{"compound": "Cs2ZnGe3Se8", "space_group": "P212121", "method": "PBE0", "atomic volume [A^3/atom]": 33.3, "measured": "volume 30.14 Å³/atom (293 K, diffraction)"}
{"compound": "potassium oxide (K₂O₂)", "space_group": "Cmce, orthorhombic", "method": "optB88-vdW", "length of lattice vector a [Å]": 6.741, "b-axis lattice constant [Å]": 6.960, "unit-cell edge length c [Å]": 6.413, "measured": "a = 6.736, b = 7.001, c = 6.479 Å (diffraction, on the paper's own axes)"}
{"compound": "NaLuS2", "space_group": "R-3m", "method": "r2SCAN0", "calculated minimum vertical gap between the valence and conduction bands [eV]": 5.34}
{"compound": "B1 GdN", "method": "BEEF-vdW", "atomic volume [A^3/atom]": 15.8, "measured": "volume 15.62 Å³/atom (diffraction)"}
{"compound": "Ba2ZnWO6", "space_group": "Fm-3m", "method": "optB88-vdW", "atomic volume [A^3/atom]": 13.6, "measured": "volume 13.37 Å³/atom (diffraction)"}
{"compound": "Ca2 Mg1 O7 Si2", "space_group": "P-42₁m, tetragonal", "method": "rev-vdW-DF2", "elastic stiffness c33 [GPa]": 156, "elastic stiffness c44 [GPa]": 27.3, "elastic stiffness c66 [GPa]": 59.6, "measured": "C33 151 GPa (295 K, piezoelectric resonance), C44 30 GPa (295 K, piezoelectric resonance), C66 54 GPa (295 K, piezoelectric resonance)"}
{"compound": "green phase BaGd₂CuO₅", "method": "RPBE", "spin moment per Gd atom [μ_B]": 6.82, "spin moment per Cu atom [μ_B]": 0.54}
{"compound": "xenotime-type LuPO₄", "method": "LAK", "isotropic shear modulus [GPa]": 77.9, "orientation-averaged Young's modulus [GPa]": 203, "Poisson's ratio (polycrystalline average)": 0.301, "elastic stiffness c11 [GPa]": 322, "elastic stiffness c12 [GPa]": 34.6, "elastic stiffness c13 [GPa]": 110, "measured": "shear modulus 73.3 GPa (Hill average of elastic constants measured by Brillouin scattering), Young's modulus 192.1 GPa (Hill average of elastic constants measured by Brillouin scattering), Poisson's ratio 0.31 (Hill average of elastic constants measured by Brillouin scattering), C11 320 GPa (Brillouin scattering), C12 36 GPa (Brillouin scattering), C13 115 GPa (Brillouin scattering)"}
{"compound": "Cs2CdGe3Se8", "space_group": "P212121", "method": "AM05", "formation enthalpy [eV/atom]": -0.64}
{"compound": "Na1 O6 Sc1 Se2", "space_group": "Pnma, orthorhombic", "method": "vdW-DF2", "formation enthalpy [eV/atom]": -1.88}
{"compound": "C14 YOs2", "space_group": "P63/mmc", "method": "PET-OMATPES (a learned potential that was trained on r2SCAN), at its own relaxed structure and not DFT's", "atomic volume [A^3/atom]": 17.9}
{"compound": "AlB2-type ZrB₂", "method": "PBE+D3", "length of lattice vector a [Å]": 3.145, "unit-cell edge length c [Å]": 3.509, "measured": "a = 3.15, c = 3.53 Å (AlB2 type)"}
{"compound": "YNi2B2C", "space_group": "I4/mmm", "method": "vdW-DF-cx", "longitudinal elastic wave velocity [km/s]": 6.93, "transverse sound velocity [km/s]": 3.53, "θ_D [K]": 530, "measured": "Debye temperature 525 K (body-centred tetragonal borocarbide, single crystal, from elastic constants, resonant ultrasound spectroscopy)"}
{"compound": "BaV₂O₆·H₂O", "space_group": "P2₁2₁2₁, orthorhombic", "method": "revPBE", "remark": "it relaxed far from the starting structure", "elastic stiffness c33 [GPa]": 15.9, "elastic stiffness c44 [GPa]": 8.1, "elastic stiffness c66 [GPa]": 18.5}
{"compound": "I6 Pb5 S2", "space_group": "C2/m, monoclinic", "method": "HSEsol", "length of lattice vector a [Å]": 14.402, "b-axis lattice constant [Å]": 4.415, "unit-cell edge length c [Å]": 14.570, "β [degrees]": 98.24, "measured": "a = 14.338, b = 4.437, c = 14.552 Å (single crystal, single-crystal X-ray diffraction, on the paper's own axes)"}
{"compound": "inverse spinel NiFe₂O₄", "space_group": "Imma, orthorhombic", "method": "DFT (PBEsol)", "atomic volume [A^3/atom]": 9.9}